Computed values

formula, space group, system, method, volume per atom [Å³ per atom], measured
wurtzite InP, P63mc, -0.8% uniaxial strain along [11-20], PBEsol, 25, unstrained InP (F-43m): volume 25.03 Å³/atom (diffraction)
Ba2AuCu, #160, +1.2% uniaxial strain along [1-100], r²SCAN, 39, -
NbCrCo, #74, at 12 GPa, HSE06, 12, -
N2H8AtCl, F-43m, at 1.5 GPa, BEEF-vdW, 12, -
MgLaIrGe2, I-4m2, -, PET-MAD-S 1.6 (machine-learned potential), 20, -
V5Mo, #65, -, OFR2, 13, -
Sr3In, #123, -, vdW-DF2, 44, -
Mo2TaSi3, #38, -, HSE06, 15, -
InGaAl4P6, #156, -1% biaxial strain in the (0001) plane, SevenNet-l3i5+D3(BJ) (machine-learned potential), 21, -
yttrium orthoscandate, #74, at 10 GPa, LDA, 11, -
Al6NP5, #156, -, PBEsol, 19, -
MgGaAlSeSTe2, #1, +1.5% biaxial strain in the (010) plane, MACE-MPA-0 (machine-learned potential), 29, -